Calculated properties

CoMgO2 (Pmc2_1), under biaxial strain of -2.25% in the (001) plane
functional: rigid-ion Morse (force field)
average volume per atom: 12 Å³ per atom

ZnCa2N2 (I4/mmm), +2.4% [110] uniaxial strain
functional: PBE
average volume per atom: 17 Å³ per atom
lab value: unstrained ZnCa2N2 (I4/mmm): volume = 16.26 Å³/atom (diffraction)

pyrite-type CdSe2 (Pa-3), under biaxial strain of +2% in the (001) plane
functional: PBEsol
average volume per atom: 25 Å³ per atom

Pt3Pd5 (Cmm2), +2% biaxial strain in the (001) plane
functional: MACE-MPA-0 (machine-learned potential)
average volume per atom: 16 Å³ per atom

GeSb2Se2Te2 (I-4m2)
functional: LDA
average volume per atom: 27 Å³ per atom

Ta2NS (Amm2)
functional: PBEsol
average volume per atom: 14 Å³ per atom

AlNbO4 (Cmmm), +2% uniaxial strain along [001]
functional: SevenNet-l3i5 (machine-learned potential)
average volume per atom: 11 Å³ per atom

GaCu2ScO4 (P-3m1), pressurized to 3 GPa
functional: PBEsol
average volume per atom: 12 Å³ per atom

ordered Si0.125Ge0.875 (P-43m)
functional: PBEsol
average volume per atom: 23 Å³ per atom

TiCoCu2 (Pmmm), +1.5% uniaxial strain along [100]
functional: PBE
average volume per atom: 13 Å³ per atom

Ag (I4/mmm)
functional: PBEsol
average volume per atom: 17 Å³ per atom
lab value: Ag (Fm-3m): volume = 16.87 Å³/atom (diffraction)

AlBiS3 (R3c)
functional: PBEsol+D3
average volume per atom: 21 Å³ per atom

TaGe2 (I4/mmm), +2% uniaxial strain along [100]
functional: PET-OMat-S (machine-learned potential)
average volume per atom: 17 Å³ per atom
lab value: unstrained TaGe2 (P6222): volume = 15.79 Å³/atom (diffraction)

cubic WCaBa2O6
functional: PET-MAD-S 1.6 (machine-learned potential)
average volume per atom: 15 Å³ per atom
lab value: WCaBa2O6 (I4/m): volume = 14.81 Å³/atom (diffraction)

Ti2Hf2C3N (R-3m)
functional: RPBE
average volume per atom: 11 Å³ per atom

RhS2 (Pnnm)
functional: PBEsol
average volume per atom: 16 Å³ per atom
lab value: RhS2 (Pa-3): volume = 14.40 Å³/atom (diffraction)

NiCoFe (P3m1)
functional: MACE-MPA-0 (machine-learned potential)
average volume per atom: 11 Å³ per atom

Ba2ZrTiO6 (P4mm), -1% uniaxial strain along [100]
functional: LDA
average volume per atom: 13 Å³ per atom

Al2S3 (R-3c), under biaxial strain of +3% in the (0001) plane
functional: PBE
average volume per atom: 18 Å³ per atom

ordered AlP0.25As0.75 (R3m), under biaxial strain of +1.5% in the (0001) plane
functional: PET-MAD-S 1.6 (machine-learned potential)
average volume per atom: 23 Å³ per atom

ZrSiO4 (F-43m)
functional: SevenNet-0 (machine-learned potential)
average volume per atom: 24 Å³ per atom
lab value: ZrSiO4 (I41/amd): volume = 10.90 Å³/atom (diffraction)

Ti3C2Ge (P6_3/mmc), pressurized to 1.5 GPa
functional: r2SCAN+D3(BJ)
average volume per atom: 12 Å³ per atom

B11 CuTi
functional: PBE
average volume per atom: 14 Å³ per atom
lab value: volume = 14.22 Å³/atom (diffraction)

B2 GaNi (Pm-3m)
functional: PBE
average volume per atom: 12 Å³ per atom
lab value: volume = 12.09 Å³/atom (diffraction)